Computed values

At the HSE level, SrCd4 (space group I4/mmm) (on the lattice of SrIn4) (remark: without LO-TO splitting) shows a highest Γ-point phonon frequency of 124 cm⁻¹.
According to PET-OMAD-S (machine-learned potential), Zr2PtRuSi2 (space group #31) (remark: without LO-TO splitting) has a highest Γ-point phonon frequency of 386 cm⁻¹.
At the GGA-PBEsol level, NiAs-type ScTe (space group #194) (uniaxial [1-100] strain of -1%) (remark: without LO-TO splitting) shows a highest Γ-point phonon frequency of 230 cm⁻¹.
According to DFT-LDA, Sr2CaGaN3 (space group #123) (remark: without LO-TO splitting) has a highest Γ-point phonon frequency of 823 cm⁻¹.
According to GGA-PBEsol, BaSb2O6 (space group P4/mmm) (+2% biaxial strain in the (001) plane) (remark: without LO-TO splitting) has a highest Γ-point phonon frequency of 844 cm⁻¹.
According to PET-OMat-S (machine-learned potential), AuSn2In (space group #119) (keeping the AuAg2In lattice) (remark: without LO-TO splitting) has a highest Γ-point phonon frequency of 199 cm⁻¹.
At the CAM-B3LYP level, Cu2CdGeS2Se2 (space group #42) (remark: without LO-TO splitting) shows a highest Γ-point phonon frequency of 367 cm⁻¹.
At the GGA-PBEsol level, HfVAl (space group #129) (remark: without LO-TO splitting) shows a highest Γ-point phonon frequency of 364 cm⁻¹.
According to PET-MAD-S 1.6+D3(BJ) (machine-learned potential), HgZn2SeTe2 (space group #44) (uniaxial [010] strain of -0.5%) (remark: without LO-TO splitting) has a highest Γ-point phonon frequency of 201 cm⁻¹.
According to PET-OMat-S+D3(BJ) (machine-learned potential), MgHg2ZnTe4 (space group #156) (keeping the CdHg2ZnTe4 lattice) (remark: without LO-TO splitting) has a highest Γ-point phonon frequency of 262 cm⁻¹.
At the PET-OMAD-S (machine-learned potential) level, NiAs-type IrSn (remark: without LO-TO splitting) shows a highest Γ-point phonon frequency of 175 cm⁻¹.
According to r²SCAN, L12 Ni3Sn (-1.5% isotropic strain within the (001) plane) (remark: without LO-TO splitting) has a highest Γ-point phonon frequency of 273 cm⁻¹.
According to GGA-PBEsol, In2GaAsPSb (space group Cm) (remark: without LO-TO splitting) has a highest Γ-point phonon frequency of 336 cm⁻¹.
According to CHGNet 0.3.0 (machine-learned potential), TaNb2Cr2Mo (space group #65) (-1.2% isotropic strain within the (010) plane) (remark: without LO-TO splitting) has a highest Γ-point phonon frequency of 264 cm⁻¹.
According to r²SCAN+D3(BJ), CIn4Cl6O (space group #160) (remark: without LO-TO splitting) has a highest Γ-point phonon frequency of 2219 cm⁻¹.
According to r²SCAN, CdInGaTe2S2 (space group P1) (on the lattice of ZnInGaTe2S2) (remark: without LO-TO splitting) has a highest Γ-point phonon frequency of 340 cm⁻¹.
According to EAM (force field), Ni2CuAl3 (space group #65) (remark: without LO-TO splitting) has a highest Γ-point phonon frequency of 312 cm⁻¹.
According to GGA-PBEsol, AuGaTe2 (space group #122) (keeping the AgGaTe2 lattice) (remark: without LO-TO splitting) has a highest Γ-point phonon frequency of 198 cm⁻¹.
According to GGA-PBEsol, In6WO12 (space group #148) (-1.5% isotropic strain within the (0001) plane) (remark: without LO-TO splitting) has a highest Γ-point phonon frequency of 804 cm⁻¹.
According to GGA-PBEsol, Ti2Ru2NiCuAl2 (space group #115) (remark: without LO-TO splitting) has a highest Γ-point phonon frequency of 345 cm⁻¹.
According to PET-OMat-S (machine-learned potential), hexagonal Ni3In (remark: without LO-TO splitting) has a highest Γ-point phonon frequency of 260 cm⁻¹.
At the MACE-MPA-0 (machine-learned potential) level, Rh4Ni (space group #87) (2.5 GPa) (remark: without LO-TO splitting) shows a highest Γ-point phonon frequency of 202 cm⁻¹.
At the GGA-PBEsol level, KLu2NbO6 (space group #146) (remark: without LO-TO splitting) shows a highest Γ-point phonon frequency of 689 cm⁻¹.
At the r²SCAN level, Li2ClI (space group I-42d) (+3% biaxial strain in the (001) plane) (remark: without LO-TO splitting) shows a highest Γ-point phonon frequency of 368 cm⁻¹.
According to CHGNet 0.3.0 (machine-learned potential), ZrNi2P2 (space group #139) (+0.5% isotropic strain within the (100) plane) (remark: without LO-TO splitting) has a highest Γ-point phonon frequency of 301 cm⁻¹.
Experimentally, P (orthorhombic A17 black phosphorus, Cmce) has a highest zone-centre phonon of 467 cm⁻¹ (Raman). At the rVV10 level, P (space group #166) (remark: without LO-TO splitting) shows a highest Γ-point phonon frequency of 577 cm⁻¹.
Experimentally, CO2 (alpha-CO2 (cubic), Pa-3) has a highest zone-centre phonon of 2344 cm⁻¹ (film, 65 K, infrared transmission spectroscopy). At the r²SCAN+D3(BJ) level, CO2 (space group #136) (6 GPa) (remark: without LO-TO splitting) shows a highest Γ-point phonon frequency of 2384 cm⁻¹.
At the PET-OMat-S (machine-learned potential) level, V6IrAl (space group #200) (remark: without LO-TO splitting) shows a highest Γ-point phonon frequency of 357 cm⁻¹.
According to GGA-PBEsol, PtNi (space group #166) (-0.5% isotropic strain within the (11-20) plane) (remark: without LO-TO splitting) has a highest Γ-point phonon frequency of 267 cm⁻¹.
At the r²SCAN level, BeCd2ZnTe4 (space group #160) (+3% (0001) biaxial strain, out-of-plane dimension fixed) (remark: without LO-TO splitting) shows a highest Γ-point phonon frequency of 448 cm⁻¹.
According to r²SCAN, MgZrIrCo (space group #216) (+3% (110) biaxial strain, out-of-plane dimension fixed) (remark: without LO-TO splitting) has a highest Γ-point phonon frequency of 298 cm⁻¹.
At the GGA-PBEsol level, ordered Zn0.25Hg0.75Te (space group #160) (keeping the ZnCd3Te4 lattice) (remark: without LO-TO splitting) shows a highest Γ-point phonon frequency of 179 cm⁻¹.